Q: What does DFT-r2SCAN give for CaAlAsO [#186]?
A: The mh* (harmonic average over directions) is 0.345 m_e.

Task: estimate the DFT-r2SCAN result for ZnAl2Se4 [#111] (+1.5% uniaxial strain along [110]).
Answer: low-frequency dielectric constant 9

Task: estimate the DD-r²SCANH result for zinc-blende AlN (+1.12% shear strain between [110] and [001]).
Answer: calculated bandgap energy 5.4 eV
Experimentally, unstrained AlN (zincblende, F-43m) has a band gap of 5.34 eV.

Q: What does PET-OMAD-S (machine-learned potential) give for Mo2RhCu [#123]?
A: The lowest zone-centre optic mode frequency (negative when imaginary) is 134.7 cm-1.

Task: estimate the DFT-PBEsol result for Sc4InYN6 [#12].
Answer: volume per atom 12 Å³ per atom

Task: estimate the DFT-PBEsol result for InGa3Ge4O14 [#166].
Answer: volume per atom 10 Å³ per atom

Task: estimate the DFT-r2SCAN result for AgHfZn4 [#191] (on the lattice of MgHfZn4).
Answer: ρ × λ parallel to the c axis 9.194 10⁻¹⁶ Ω m²

Q: What does WC give for Fe3Ge [Pm-3m]?
A: The electronic DOS in a window of about ±0.2 eV centered on the Fermi energy is 0.805 states/eV per atom, the mean carrier speed at the Fermi energy is 2.422 10⁵ m/s, the spin polarization near the Fermi level is -51.50 % and the maximum spin magnetic moment on a single atom is 2.213 μB.
As measured, Fe3Ge (Pm-3m) has an ordered moment of 2.2 μB (for Fe, by magnetisation measurements).

Task: estimate the DFT (LDA) result for NiC2N2SeS [#8] (+1.5% uniaxial strain along [010]).
Answer: net spin moment 0.3 Bohr magnetons per atom

Task: estimate the DFT-r2SCAN result for InGa2AlSb2As2 [#8] (-1% uniaxial strain along [001]) (remark: without LO-TO splitting).
Answer: maximum zone-center phonon frequency (no LO-TO splitting) 340 cm-1

Q: What does PET-OMAD-S (machine-learned potential) give for InGa4Sb5 [R3m] (remark: without LO-TO splitting)?
A: The maximum zone-center phonon frequency (no LO-TO splitting) is 213 cm-1.

Task: estimate the r²SCAN+D3(BJ)-ATM+SOC result for Hf2GeN4 [I-42d] (+1.2% uniaxial strain along [001]).
Answer: calculated smallest direct gap 2.135 eV

Q: What does DFT-r2SCAN give for SrCuO2 [#123] (on the lattice of SrAgO2)?
A: The electronic DOS in a window of about ±0.2 eV centered on the Fermi energy is 0.243 states/eV per atom and the mean carrier speed at the Fermi energy is 5.413 10⁵ m/s.

Q: What does mBEEF give for MgHg2ZnTe4 [#156]?
A: The volume per atom is 33 Å³ per atom.

Task: estimate the DFT-HSE06 result for Ba10CaLa [#139].
Answer: K0 8 GPa

Q: What does DFT-PBEsol give for Ba2Ga3Si [#191] (-3% biaxial strain in the (11-20) plane, other dimensions held)?
A: The lowest zone-centre optic mode frequency (negative when imaginary) is 61.83 cm-1.

Task: estimate the mBEEF result for Co4CuAgAl2 [Cmmm] (+1.5% biaxial strain in the (001) plane).
Answer: electronic DOS in a window of about ±0.2 eV centered on the Fermi energy 0.367 states/eV per atom, spin polarization near the Fermi level -2.19 % and maximum spin magnetic moment on a single atom 1.576 μB

Task: estimate the r²SCAN+D3(BJ) result for 4Hb-TaS2 [#194] (+1% biaxial strain in the (0001) plane, other dimensions held).
Answer: electronic DOS in a window of about ±0.4 eV centered on the Fermi energy 0.529 states/eV per atom, strain energy 3.032 meV atom⁻¹ and ⟨σ∥⟩ (tension positive) 2.470 GPa

Task: estimate the DFT-HSE06 result for BaSrMg4In2Ga2 [#38].
Answer: K0 38 GPa

Task: estimate the MACE-MPA-0+D3(BJ) (machine-learned potential) result for Sb4Se4BrCl3 [#156] (remark: without LO-TO splitting).
Answer: maximum zone-center phonon frequency (no LO-TO splitting) 216 cm-1

Task: estimate the r²SCAN+SOC result for Na3CdF6 [#146].
Answer: volume per atom 14 Å³ per atom

Q: What does DFT-r2SCAN give for K3ZnF6 [#2] (-1.5% biaxial strain in the (001) plane) (remark: without LO-TO splitting)?
A: The maximum zone-center phonon frequency (no LO-TO splitting) is 460 cm-1.

Task: estimate the MACE-MPA-0 (machine-learned potential) result for Hg2Mg3ZnS6 [#8].
Answer: K0 56 GPa

Task: estimate the DFT-r2SCAN result for CsNa2InCl6 [R3].
Answer: average electron effective mass 0.82 m_e